Calculated properties

According to r2SCAN+rVV10, β-iron monoboride has an enthalpy of formation of -0.3 eV atom⁻¹. Experimentally, it has a formation enthalpy of -17 kcal/mol, or -0.369 eV/atom (298 K).
According to GGA-PBEsol, YNiGe3 (space group Cmmm) has an enthalpy of formation of -0.7 eV atom⁻¹.
According to LAK, cubic silicon pyrophosphate (space group Pa-3) has an enthalpy of formation of -2.4 eV atom⁻¹.
At the r²SCAN level, YB4 (yttrium tetraboride) (space group P4/mbm) shows an enthalpy of formation of -0.7 eV atom⁻¹. In the lab, it shows a formation enthalpy of -261.7 kJ/mol (UB4 type, 298 K, reaction calorimetry with Pt).
According to vdW-DF3-opt2, SrSeO4 (space group P21/c) has an enthalpy of formation of -1.8 eV atom⁻¹. When it is measured, the formation enthalpy is -1142.6 kJ/mol (298 K).
According to vdW-DF3-opt2, Tl2Te3 (dithallium tritelluride) (space group Cc) has an enthalpy of formation of -0.1 eV atom⁻¹. As measured, Tl2Te3 (C2/c) has a formation enthalpy of -0.187 eV per atom (at 298 K, by electromotive force measurements).
According to GGA-PBE, ZnB12O14(OH)10 (space group P21/c) has an enthalpy of formation of -1.9 eV atom⁻¹.
At the PBE0 level, Ba6Al4(B6O13)(B6O14)(BO3)2 (space group P-1) shows an enthalpy of formation of -2.9 eV atom⁻¹.
At the SCAN level, CrSi (chromium monosilicide) (space group P213) shows an enthalpy of formation of -0.2 eV atom⁻¹. In experiments on it, the formation enthalpy is -15 kcal/mol (298 K).
According to LDA, EuMg2Sb2 (space group P-3m1) has an enthalpy of formation of -0.8 eV atom⁻¹.
According to HSE, CdCl2-type cobalt chloride (space group R-3m) has an enthalpy of formation of -1.3 eV atom⁻¹. When it is measured, the formation enthalpy is -325.5 kJ/mol (CdCl2 type).
At the r2SCAN+rVV10, corrected for spin-orbit coupling level, SrMgSnSe4 (space group Fdd2) shows an enthalpy of formation of -1.3 eV atom⁻¹.
According to GGA-PBEsol, KTP-type rubidium titanyl arsenate has an enthalpy of formation of -2.2 eV atom⁻¹.
At the vdW-DF-cx level, LaNi12B6 (space group Cmc21) shows an enthalpy of formation of -0.4 eV atom⁻¹.
According to BEEF-vdW, γ-copper(I) iodide has an enthalpy of formation of -0.2 eV atom⁻¹. In experiments on CuI (F-43m), the formation enthalpy is -68 kJ/mol (cubic, 298 K).
At the BLYP level, AlB2-type lutetium diboride (space group P6/mmm) shows an enthalpy of formation of -0.6 eV atom⁻¹.